First-principles data

SnZnTe2, neutral Sn vacancy in a sheet, supercell size: 36 atoms, reference: pure elements by DFT (PBEsol) => formation energy E_f 1.76 eV
Ba5P4 (Cmce), K substituting for Ba (14-fold site), 1 in 20 by HSE06 hybrid DFT => substitution energy 1.72 eV
Ag2AlBS4 (#82), In replacing B, substituted fraction x = 1/5 by r2SCAN meta-GGA => a 5.623 Å, lattice parameter c 9.816 Å, average bond length at the dopant site (4 nearest neighbors) 2.437 Å, per-atom volume change ΔV/V0 4.057 %
CuSiO3 (copper metasilicate) (#51) by PBEsol+SOC (remark: not the ground state) => magnetization M 0.20 μB per atom
Lu2HfIn5 (#65) by PET-OMAD-S (machine-learned potential) => GH 29.76 GPa, isotropic Young's modulus in the Voigt–Reuss–Hill (VRH) scheme 78.33 GPa, maximum zone-centre phonon frequency ω_max of the modelled cell 150.2 cm^-1, formation energy referenced to the Cmmm phases of Lu3In5 and Hf3In5 22.03 meV/atom, Poisson's ratio (Voigt–Reuss–Hill average) 0.316, longitudinal wave velocity of the polycrystalline aggregate 3.321 km s⁻¹
TaWMo2N4 (C2) by LAK => density of states within about 0.4 eV of the Fermi energy 0.504 states/eV per atom
CuSbTe (P213), Cl substituting for Te, 1 in 8 by r2SCAN meta-GGA => substitution energy -0.43 eV
IrCoGa2 (#123) by DFT (PBEsol) => mean atomic volume 12.6 Å^3/atom
Pb8Sn2Se5Te5 (#1) by AK13 => theoretical widest gap in the density of states around EF 1.185 eV, theoretical energy gap between occupied and unoccupied states 1.185 eV
S (sulphur) (#19), neutral vacancy (site 2 of 4), supercell size: 32 atoms, reference: pure elements by PET-OMAD-S+D3(BJ) (machine-learned potential) => formation energy E_f 0.27 eV
SrBiO3 (#148) by DFT (PBEsol) => GH 42.54 GPa, isotropic Young's modulus in the Voigt–Reuss–Hill (VRH) scheme 112.8 GPa, stiffness matrix element C11 202.5 GPa, stiffness matrix element C12 97.20 GPa, stiffness matrix element C13 65.60 GPa, stiffness matrix element C33 137.2 GPa
CdTlN3O6 (#146) by HSE06 hybrid DFT => a 7.717 Å, lattice parameter c 9.313 Å; vs experiment: a = 7.622, c = 9.23 Å (diffraction)
Au6GeBi2 (P-3) by DFT (PBEsol) => density of states within about 0.4 eV of the Fermi energy 0.318 states/eV per atom
GaAl4P4As (#44), (100) facet, d_slab = 3.9 Å by r2SCAN meta-GGA => surface energy σ 0.78 J/m^2
Ti (P6/mmm), Si substituting for Ti (11-fold site), 1 in 36 by HSE06 hybrid DFT => substitution energy -1.11 eV
In6GaAlN8 (Cm), neutral In vacancy (site 6 of 6), 32-atom cell by r²SCAN+D3(BJ)-ATM => theoretical energy gap between occupied and unoccupied states 0.128 eV
TaNbN2 (#187), (11-20) facet, d_slab = 5.9 Å by DFT (PBEsol) => vacuum work function 4.25 eV
Ti2InN (#160), neutral H interstitial, supercell size: 28 atoms, reference: pure elements by r²SCAN+SOC => formation energy E_f -0.14 eV
Y4SiSb2 (#122), Ti replacing Y, substituted fraction x = 1/16 by DFT (PBEsol) => density of states within about 0.4 eV of the Fermi energy 0.776 states/eV per atom, spin polarization near EF 1.06 %, total spin magnetic moment of the cell 1.571 Bohr magnetons, maximum local spin moment 0.827 Bohr magnetons
SrCa2Zn3 (#123) by BLYP => formation energy -0.31 eV per atom
MgZr3Pt2PdIn2 (Amm2) by HSE06 hybrid DFT => theoretical E_gap 0.00 eV
D019 WIr3, In replacing W, substituted fraction x = 1/6 by r²SCAN+rVV10 => substitution energy 0.86 eV
BaSrHfS4 (#11) by r2SCAN meta-GGA => mean atomic volume 29.2 Å^3/atom
TiNbMo4Ru2 (#166) by DFT (PBEsol) => stiffness matrix element C33 380.2 GPa, stiffness matrix element C44 97.58 GPa, Poisson's ratio (Voigt–Reuss–Hill average) 0.334, longitudinal wave velocity of the polycrystalline aggregate 6.163 km s⁻¹, isotropic aggregate VS 3.074 km s⁻¹, θD^el 415.9 K
SrCaAuAg, film with its surfaces parallel to the (110) planes, thickness ≈ 8 Å, Cu substituted for the outermost Ag by HSE06 hybrid DFT => theoretical E_gap 0.00 eV
Y2Ir4NiGa3 (C222), Ge substituting for Ga (4-fold site), 1 in 9 by r2SCAN meta-GGA => substitution energy -0.07 eV
Pb2CdO2I2 (C2/m), sheet, 2 layers by DFT-LDA => electron effective mass m* 0.35 m_e
Sc3AgAl3Ge2 (#189), (10-10) facet, d_slab = 17.5 Å by r2SCAN meta-GGA => surface energy σ 1.17 J/m^2
Zr6C2N (P42/mnm) by PET-OMAD-S (machine-learned potential) => lowest q = 0 optical phonon frequency ν_opt (minus sign if imaginary) 36.49 cm^-1
Sc2Ti2Sn2O (I4/mmm), (100) surface, 6.2 Å film by DFT-LDA => vacuum work function 3.83 eV
BaRhO6I (#149) by DFT (PBEsol) => θD^el 354.6 K
In7NP6 (#44), neutral In vacancy (site 4 of 4), 28 atoms per supercell by r²SCAN+D3(BJ) (remark: doubtful: the moment doesn't fit the electron count, so bands are partly filled on this k-mesh) => total spin magnetic moment of the cell 1.111 Bohr magnetons, maximum local spin moment 0.516 Bohr magnetons